Computed values

- Pt5Au (P4/mmm), -1.2% biaxial strain in the (001) plane: DFT-r2SCAN volume 16 Å³/atom
- NaAuF$_4$ (I4/mcm): DD-RSH-CAM calculated bandgap energy 8.4 eV
- Sc$_2$NbAlC (P4/mmm), on the lattice of Sc2ZrAlC: HSE12s density of states N(E) averaged over approximately E$_F$ ± 0.2 eV 0.470 states/eV per atom
- Ba$_2$Mg$_2$As$_2$O (I4/mmm): DFT-r2SCAN volume 24 Å³/atom
- Ba$_2$AuCu (R3m), +2.4% uniaxial strain along [1-100], other dimensions held: DFT-PBEsol (remark: without LO-TO splitting) highest Γ-point phonon frequency 138 cm⁻¹
- chalcopyrite CuAlS2 (I-42d), +3% uniaxial strain along [001], other dimensions held: HISS calculated direct band gap 3.662 eV [experiment: unstrained CuAlS2 (I-42d): band gap = 3.5 eV (optical absorption and thermoreflectance)]
- MnFe2Ga3 (Cmmm): DFT-r2SCAN volume 15 Å³/atom
- Cu$_3$Al (I4/mmm): OFR2 volume 12 Å³/atom
- PdPtSi (F$\bar{4}$3m): PET-OMAD-S (machine-learned potential) longitudinal wave velocity of the polycrystalline aggregate 4.553 km/s, shear sound speed (polycrystalline) 1.833 km/s, Debye temperature Θ$_D$ from the average sound velocity 250.1 K
- ordered Mg$_{0.5}$Zn$_{0.5}$O (Pmmn), +2% biaxial strain in the (100) plane: DFT-r2SCAN κ$_l$,avg (300 K) 9.933 W/m-K, orientation-averaged phonon thermal conductivity at 300 K for isotopically pure material 10.06 W/m-K
- BaLaAuTe3 (Cmcm): DFT-PBEsol volume 32 Å³/atom
- SnSi$_5$ (Imm2): DFT-r2SCAN hole effective mass m$_h$* harmonically averaged over directions 0.197 m₀, G$_{Hill}$ 58.55 GPa, Young's modulus (Voigt–Reuss–Hill average) 142.7 GPa, Poisson's ratio (Voigt–Reuss–Hill average) 0.219, estimated Vickers hardness (empirical correlation) 8.841 GPa
- VIrO$_4$ (Cmmm): DFT-PBEsol compression modulus 275 GPa
- MgHfPd$_2$ (P4/mmm): PBEsol+DMFT largest long-lived d-shell local moment in the paramagnetic state 0.000 μB, largest instantaneous d-shell magnetic moment 0.709 μB, mass enhancement factor 1.008
- Hf$_3$VN$_4$ (Pmm2): DFT-r2SCAN ρ(300 K) 71 μΩ cm
- Cr$_2$MoRh$_9$ (P$\bar{3}$m1): r2SCAN-L (remark: doubtful: it includes the strain energy of another functional's geometry) E$_{form}$ -0.1 eV/atom
- Ba4RhAsBrCl (P2/m): DFT-r2SCAN (remark: doubtful) hole effective mass m$_h$* harmonically averaged over directions 1.277 m₀
- CaCdZnS$_3$ (Cm): DD-r2SCANH calculated bandgap energy 3.9 eV
- spinel CdIn2O4 (Fd-3m): DFT-r2SCAN cell length a 9.201 Å, mass density 6.925 g/cm3, ⟨d$_{NN}$⟩ 2.188 Å, shortest O nearest-neighbour distance 2.186 Å, maximum first-shell O–neighbour separation r$_{max}$ 2.201 Å [experiment: a = 9.167 Å (spinel), density = 6.92 g/cm³ (spinel, powder)]
- SnZn$_4$Te$_5$ (Imm2): DFT-r2SCAN calculated direct band gap 1.515 eV
- GaY$_2$Ag (Fm$\bar{3}$m), on the lattice of MgY2Ag: DFT-HSE06 density of states N(E) averaged over approximately E$_F$ ± 0.2 eV 0.447 states/eV per atom, mean Fermi velocity ⟨v$_F$⟩ 5.041 10⁵ m/s
- Ba2CaPbSe4 (P2/m): DFT-PBEsol (remark: doubtful) hole effective mass m$_h$* harmonically averaged over directions 0.551 m₀
- Sn4Te5 (I4/m): MACE-MPA-0 (machine-learned potential) G$_{Hill}$ 14.50 GPa, Young's modulus (Voigt–Reuss–Hill average) 36.86 GPa, elastic stiffness coefficient c$_{11}$ 52.68 GPa, elastic stiffness coefficient c$_{12}$ 11.85 GPa, elastic stiffness coefficient c$_{13}$ 10.16 GPa, elastic stiffness coefficient c$_{33}$ 73.87 GPa
- BeAgAuGeO$_4$ (I$\bar{4}$): DFT-HSE06 calculated bandgap energy 1.1 eV